CdHg₃Zn₄S₈ (No. 156), neutral vacancy on the Hg sublattice (VHg) (site 1 of 3), 48-atom cell
functional: r2SCAN0
remark: doubtful: the run may have ended in a false, metastable or unconverged electronic or spin state
calculated maximum gap around the Fermi energy: 1.564 eV
net spin magnetic moment per cell: 0.000 μ_B
maximum local spin moment: 0.161 μ_B

In₃NP₂ (No. 44)
functional: HSE06
calculated maximum gap around the Fermi energy: 0.296 eV
calculated highest occupied to lowest unoccupied eigenvalue gap: 0.296 eV

Zn₂TiO₄ (No. 227), Al dopant on a Zn site (AlZn), 1 in 8
functional: HISS
calculated maximum gap around the Fermi energy: 4.079 eV
calculated highest occupied to lowest unoccupied eigenvalue gap: 0.000 eV
net spin magnetic moment per cell: 1 μ_B
maximum local spin moment: 0.390 μ_B
experimental value: undoped Zn2TiO4 (cubic inverse spinel, Fd-3m): optical gap = 3.56 eV (direct Tauc plot, phase assigned within multiphase powder, diffuse reflectance Tauc plot)

In₄GaPAs₄ (No. 8), Sb dopant on an As site (SbAs) (site 4 of 4), 12.5% Sb
functional: r2SCANh+SOC
calculated maximum gap around the Fermi energy: 0.632 eV
calculated highest occupied to lowest unoccupied eigenvalue gap: 0.632 eV

Hg₃Zn₅Te₈ (No. 8)
functional: HISS
calculated maximum gap around the Fermi energy: 1.439 eV
calculated highest occupied to lowest unoccupied eigenvalue gap: 1.439 eV

hexagonal Cs₂NaGaF₆, Sr dopant on a Cs site (SrCs) (19-fold site), 1 in 8
functional: B3LYP
calculated maximum gap around the Fermi energy: 4.348 eV
calculated highest occupied to lowest unoccupied eigenvalue gap: 2.161 eV
net spin magnetic moment per cell: 1 μ_B

ZnPVO₅ (No. 15)
functional: HSE06
calculated maximum gap around the Fermi energy: 2.635 eV
calculated highest occupied to lowest unoccupied eigenvalue gap: 2.635 eV
maximum local spin moment: 1.627 μ_B

ZrVO₄ (No. 13), neutral vacancy on the O sublattice (v_O) (3-fold site), 24-atom cell
functional: PBE0
remark: doubtful
calculated maximum gap around the Fermi energy: 2.886 eV

Ga₈Te₃Se₅ (No. 6), Br dopant on a Te site (BrTe) (site 1 of 3), 1 in 6
functional: HSE06+D3(BJ)
remark: doubtful
calculated maximum gap around the Fermi energy: 0.481 eV

Ba₃Y₄O₉ (No. 146)
functional: GW (G0W0@r2SCAN)
calculated maximum gap around the Fermi energy: 4.547 eV
calculated highest occupied to lowest unoccupied eigenvalue gap: 4.547 eV
experimental value: band gap = 5.59 eV (powder, diffuse reflectance)

Y₂MnSnO₆ (No. 146)
functional: DD-RSH-CAM
calculated maximum gap around the Fermi energy: 4.760 eV
calculated highest occupied to lowest unoccupied eigenvalue gap: 4.760 eV
maximum local spin moment: 4.476 μ_B

Mg₂GeSiN₄ (No. 31), In dopant on a Si site (InSi), 1 in 4
functional: CAM-B3LYP
remark: doubtful
calculated maximum gap around the Fermi energy: 4.027 eV
calculated highest occupied to lowest unoccupied eigenvalue gap: 4.027 eV